crystal  space group  case  functional  remark  result  measured
ZrLa2O5  R3m  -  r²SCAN  -  crystal density 6.21 g cm⁻³; formation energy ΔEcp relative to the most competing phases 44 meV per atom; cohesive energy of the solid 7.19 eV per atom  -
corundum-type indium sesquioxide  R-3c  -  r²SCAN  -  bulk modulus B 176 GPa  bulk modulus 176 GPa (powder, room-temperature X-ray diffraction in a diamond anvil cell)
lithium nitridoferrate(III) (Li3FeN2)  Ibam  -  HSE06  -  magnetization M 0.00 μ_B/atom  -
G-lanthanum pyrosilicate  -  -  HSE06  -  V/N 14.4 A^3/atom  La2Si2O7 (P-1): volume 13.17 Å³/atom (diffraction)
NiCoIr2O6  Pmmm  -  r2SCAN+U  the magnetic order is undecided  magnetization M 0.14 μ_B/atom  -
CoSrN  Cmcm  -  r²SCAN  -  calculated band gap 0.33 eV  -
Ag4Ba2O3  Cmcm  no spin  r²SCAN  -  crystal density 7.69 g cm⁻³; cohesive energy of the solid 4.01 eV per atom; total density of states (TDOS) at EF 0.161 per eV per atom  -
NdW2O7  Cmcm  -  r²SCAN  4f moments left out  magnetization M 0.00 μ_B/atom  -
Nb6Fe7Al16  Fm-3m  -  r²SCAN  -  magnetization M 0.10 μ_B/atom  -
AuZn2SbO6  Cc  -  r2SCAN+rVV10  -  crystal density 7.82 g cm⁻³; formation energy ΔEcp relative to the most competing phases 50 meV per atom; cohesive energy of the solid 3.97 eV per atom  -
MnTa7Ti4  P4/mmm  double counting: fixed, bands: r2scan, kelvin: 600  r2SCAN+DMFT at 600 K with a fixed double counting  -  proportion of states on the magnetic ions at the poorer edge of the DMFT band gap, defined as 0 if the gap is absent or set by a broad band 0.00 %  -
Cr22CoCd7S40  C2  -  r²SCAN  -  magnetization M 0.93 μ_B/atom  -